Simulation summary

Calculations on rhombohedral Li4Fe3AlO8 [R-3m, rhombohedral] (transition: Néel) with HSE06 fit to orders yield a MFA antiferromagnetic ordering temperature T_N by total-energy mapping with the HSE06 hybrid functional of 120 K, a Weiss temperature θ from exchange constants fitted to HSE06 spin-configuration energies of 105 K, a magnon bandwidth W from a fit to HSE06 energies of magnetic configurations of 23 meV and a HSE06 magnon velocity vm by the energy-mapping method of 0.6 km/s.
As measured, CoAl2O4 (Fd-3m) has a Curie-Weiss temperature of -109 K (by SQUID magnetometry, on a powder). With HSE06 fit to orders, we obtain for CoAl2O4 [Fd-3m] (transition: Néel) a MFA antiferromagnetic ordering temperature T_N by total-energy mapping with the HSE06 hybrid functional of 24 K, a Weiss temperature θ from exchange constants fitted to HSE06 spin-configuration energies of -52 K, a magnon bandwidth W from a fit to HSE06 energies of magnetic configurations of 3 meV and a HSE06 magnon velocity vm by the energy-mapping method of 0.3 km/s.
With HSE06 fit to orders, we obtain for tetragonal TlCuMnS2 [I-4m2, tetragonal] (transition: Néel) a MFA antiferromagnetic ordering temperature T_N by total-energy mapping with the HSE06 hybrid functional of 491 K, a Weiss temperature θ from exchange constants fitted to HSE06 spin-configuration energies of -511 K, a magnon bandwidth W from a fit to HSE06 energies of magnetic configurations of 52 meV and a HSE06 magnon velocity vm by the energy-mapping method of 21.9 km/s.
With HSE06 fit to orders, we obtain for double perovskite Sr2CoTeO6 (transition: Néel) a MFA antiferromagnetic ordering temperature T_N by total-energy mapping with the HSE06 hybrid functional of 29 K, a Weiss temperature θ from exchange constants fitted to HSE06 spin-configuration energies of -66 K, a magnon bandwidth W from a fit to HSE06 energies of magnetic configurations of 9 meV and a HSE06 magnon velocity vm by the energy-mapping method of 5.2 km/s.
Calculations on MgNi2F6 [P42/mnm] (transition: Néel) with HSE06 fit to orders yield a MFA antiferromagnetic ordering temperature T_N by total-energy mapping with the HSE06 hybrid functional of 29 K, a Weiss temperature θ from exchange constants fitted to HSE06 spin-configuration energies of -31 K, a magnon bandwidth W from a fit to HSE06 energies of magnetic configurations of 9 meV and a HSE06 magnon velocity vm by the energy-mapping method of 2.3 km/s.
Calculations on calcite-type iron(III) borate [R-3c, rhombohedral] (transition: Néel) with HSE06 fit to orders yield a MFA antiferromagnetic ordering temperature T_N by total-energy mapping with the HSE06 hybrid functional of 371 K, a Weiss temperature θ from exchange constants fitted to HSE06 spin-configuration energies of -405 K, a magnon bandwidth W from a fit to HSE06 energies of magnetic configurations of 39 meV and a HSE06 magnon velocity vm by the energy-mapping method of 14.3 km/s.
As measured, NiWO4 (P2/c) has a Curie-Weiss temperature of -91 K (along c, by magnetic susceptibility, on a single crystal). With HSE06 fit to orders, we obtain for monoclinic nickel tungsten oxide [P2/c, monoclinic] (transition: Néel) a MFA antiferromagnetic ordering temperature T_N by total-energy mapping with the HSE06 hybrid functional of 41 K, a Weiss temperature θ from exchange constants fitted to HSE06 spin-configuration energies of -18 K, a magnon bandwidth W from a fit to HSE06 energies of magnetic configurations of 16 meV and a HSE06 magnon velocity vm by the energy-mapping method of 5.9 km/s.
Calculations on monoclinic TlPdF6 [P2_1/c, monoclinic] (transition: Néel) with HSE06 fit to orders yield a MFA antiferromagnetic ordering temperature T_N by total-energy mapping with the HSE06 hybrid functional of 17 K, a Weiss temperature θ from exchange constants fitted to HSE06 spin-configuration energies of -13 K, a magnon bandwidth W from a fit to HSE06 energies of magnetic configurations of 10 meV and a HSE06 magnon velocity vm by the energy-mapping method of 5.9 km/s.
With HSE06 fit to orders, we obtain for tetragonal MgMnTe2 [P-4m2, tetragonal] (transition: Néel) a MFA antiferromagnetic ordering temperature T_N by total-energy mapping with the HSE06 hybrid functional of 159 K, a Weiss temperature θ from exchange constants fitted to HSE06 spin-configuration energies of -159 K, a magnon bandwidth W from a fit to HSE06 energies of magnetic configurations of 16 meV and a HSE06 magnon velocity vm by the energy-mapping method of 8.5 km/s.
Calculations on Ba8Mn8O21 [Pm] (transition: Néel) with HSE06 fit to orders yield a MFA antiferromagnetic ordering temperature T_N by total-energy mapping with the HSE06 hybrid functional of 390 K, a Weiss temperature θ from exchange constants fitted to HSE06 spin-configuration energies of -317 K, a magnon bandwidth W from a fit to HSE06 energies of magnetic configurations of 45 meV and a HSE06 magnon velocity vm by the energy-mapping method of 11.5 km/s.
With HSE06 fit to orders, we obtain for rhombohedral molybdenum(III) fluoride [R-3c, rhombohedral] (transition: Néel) a MFA antiferromagnetic ordering temperature T_N by total-energy mapping with the HSE06 hybrid functional of 111 K, a Weiss temperature θ from exchange constants fitted to HSE06 spin-configuration energies of -111 K, a magnon bandwidth W from a fit to HSE06 energies of magnetic configurations of 19 meV and a HSE06 magnon velocity vm by the energy-mapping method of 7.1 km/s.